{"compound": "Cs₃F₂Br", "space_group": "P3̄m1, No. 164", "system": "-1.5% biaxial strain in the (10-10) plane", "method": "HSE06", "calculated smallest direct gap [eV]": 5.476}
{"compound": "Ba₆Se₃TeS₂", "space_group": "C2/m, No. 12", "method": "r²SCAN0", "calculated smallest direct gap [eV]": 3.556}
{"compound": "LiRbTe", "space_group": "F4̄3m, No. 216", "method": "RS-DDH", "calculated smallest direct gap [eV]": 3.486}
{"compound": "Mg2Ge2P3Sb", "space_group": "C2", "method": "HISS+SOC", "calculated smallest direct gap [eV]": 1.859, "hole mass (harmonic mean over directions) [m_e]": 0.277}
{"compound": "MgZn₄S₃Te₂", "space_group": "Imm2, No. 44", "method": "RS-DDH", "calculated smallest direct gap [eV]": 2.261}
{"compound": "In₂Ga₂AlSb₅", "space_group": "Imm2, No. 44", "method": "evGW0@r²SCAN", "calculated smallest direct gap [eV]": 0.973}
{"compound": "BeO", "space_group": "P42/mnm", "system": "+2% uniaxial strain along [110]", "method": "r2SCAN", "calculated smallest direct gap [eV]": 7.977, "observed": "unstrained BeO (P63mc): band gap = 10.6 eV"}
{"compound": "CuInSiTe₃Se", "space_group": "P1, No. 1", "method": "HSE06", "calculated smallest direct gap [eV]": 1.796, "hole mass (harmonic mean over directions) [m_e]": 0.285}
{"compound": "ScY₂N₃", "space_group": "Immm, No. 71", "method": "LAK", "calculated smallest direct gap [eV]": 1.198}
{"compound": "InAl₂P₂Sb", "space_group": "I4̄m2, No. 119", "method": "HSE06", "calculated smallest direct gap [eV]": 1.647}
{"compound": "CdSO₄ (cadmium sulphate)", "space_group": "I4̄, No. 82", "method": "HSE06", "calculated smallest direct gap [eV]": 5.986}
{"compound": "HgO (mercury(II) oxide)", "space_group": "I4/m, No. 87", "system": "on the lattice of CdO", "method": "HISS", "calculated smallest direct gap [eV]": 3.289}
{"compound": "LiScAuGa", "space_group": "F4̄3m, No. 216", "system": "on the lattice of LiScAuAl", "method": "HSE06", "calculated smallest direct gap [eV]": 1.454}
{"compound": "SnPbSeTe", "space_group": "P63mc", "system": "on the lattice of SnCdSeTe", "method": "BEEF-vdW", "remark": "doubtful: the gap is so narrow that the bands may be crossed or inverted", "calculated smallest direct gap [eV]": 0.487}
{"compound": "YGaAlN3", "space_group": "P63mc", "method": "r²SCANh", "calculated smallest direct gap [eV]": 3.317}
{"compound": "GeAlSbSe", "space_group": "P3m1, No. 156", "method": "r²SCAN+D3(BJ)", "calculated smallest direct gap [eV]": 1.059}
{"compound": "MgRuO₄", "space_group": "Pnc2, No. 30", "system": "-0.8% biaxial strain in the (001) plane", "method": "HSE06", "remark": "doubtful", "calculated smallest direct gap [eV]": 1.103}
{"compound": "BaSi₆N₈O", "space_group": "Imm2, No. 44", "system": "at 9 GPa", "method": "B3LYP", "calculated smallest direct gap [eV]": 6.258}
{"compound": "SrSbBiO₆", "space_group": "P312, No. 149", "system": "-1.5% uniaxial strain along [11-20]", "method": "r²SCAN0", "calculated smallest direct gap [eV]": 4.484}
{"compound": "Au₃NbSeTe₃", "space_group": "R3m, No. 160", "method": "r²SCAN+D3(BJ)", "calculated smallest direct gap [eV]": 1.409}
{"compound": "Ag2InBS4", "space_group": "I-4", "method": "r²SCAN+D3(BJ)", "calculated smallest direct gap [eV]": 1.780}
{"compound": "AgInTe₂O₈", "space_group": "C2/m, No. 12", "method": "PBEsol", "remark": "doubtful: the gap is so narrow that the bands may be crossed or inverted", "calculated smallest direct gap [eV]": 0.291}
{"compound": "ordered In₀.₅Al₀.₅P", "space_group": "P4̄m2, No. 115", "system": "at 1.5 GPa", "method": "DD-r²SCANH", "calculated smallest direct gap [eV]": 2.323, "observed": "In0.5Al0.5P (zincblende random alloy, F-43m): smallest direct gap = 2.6 eV (film, low-temperature optical absorption)"}
{"compound": "ordered AlAs₀.₅Sb₀.₅", "space_group": "Pmn2₁, No. 31", "method": "HSE06", "calculated smallest direct gap [eV]": 1.510}